MgLi2S2 [P-4m2] by HSE → computed band gap 4.4 eV
RbAuO2 [Cmcm] by HSE → computed band gap 3.4 eV
Sc2O2ClF [Pmmn] by HSE06+D3 → computed band gap 6.0 eV
strontium fluoride [Pnma] by r²SCAN0 → computed band gap 10.8 eV
TiCoAs2O6 [P4_2/n] by r²SCAN+U → computed band gap 2.8 eV
NiNa2O3 [C2/m] by GGA-PBE → computed band gap 0.7 eV
Au2RbCsI6 [I-4m2] by HSEsol → computed band gap 1.0 eV
Tl2NbVO6 [Imm2] by HSE → computed band gap 0.9 eV
TlPrHgTe3 [R3m] by HSE (remark: 4f levels left out) → computed band gap 1.1 eV
BaSbO3 [R-3] by HSE → computed band gap 1.6 eV [lab value: BaSbO3 (breathing-distorted cubic perovskite, Fm-3m): smallest direct gap = 2.54 eV (powder, 300 K, diffuse reflectance spectroscopy)]
KBeAs [P63/mmc] by GGA-PBE → computed band gap 1.0 eV
potassium phosphide [P6_3/mmc] by HSEsol → computed band gap 0.8 eV
Bi2PdCs2 [Cmcm] by HSE → computed band gap 1.0 eV
Pd2RuV [P4/mmm] by r²SCAN → computed band gap 0.0 eV
Bi3SbF12 [Pm] by r²SCAN → computed band gap 4.8 eV
L12 Zn3Nb by r²SCAN → computed band gap 0.0 eV
rubidium aluminum sulfate [P-3] by HSE → computed band gap 8.1 eV
cubic potassium hexabromoplatinate(IV) by G0W0 with spin-orbit coupling → computed band gap 3.0 eV
lanthanum phosphide [Cmcm] by GGA-PBE → computed band gap 0.0 eV
bismuth orthoborate [R3m] by HSE → computed band gap 4.5 eV
PdLi3 [Fm-3m] by r²SCAN → computed band gap 0.0 eV
BaPbC2O6 [Pm] by HSE → computed band gap 5.2 eV
avogadrite (potassium tetrafluoroborate) by GW (G0W0 from r²SCAN) → computed band gap 13.8 eV
SrSiN2 [I-42d] by r²SCAN+rVV10 → computed band gap 3.8 eV [lab value: SrSiN2 (P21/c): band gap = 4.2 eV (powder, diffuse reflectance)]
BiTl2K [Fm-3m] by GGA-PBE → computed band gap 0.0 eV
TlTaF6 [Fm-3m] by HSE → computed band gap 6.7 eV
Hf2Ti3Ni2Os3 [Immm] by r²SCAN → computed band gap 0.0 eV
BaCuScSe3 [Cmcm] by HSE → computed band gap 1.5 eV
Be4LiB3N6 [P-3m1] by HSE → computed band gap 2.8 eV
BeCa2P2 [I-42d] by HSE → computed band gap 1.4 eV
TaLiN2 [I4_1/amd] by r²SCAN+rVV10 → computed band gap 0.3 eV
Hg4CsBrCl4 [C2/m] by HSE → computed band gap 3.4 eV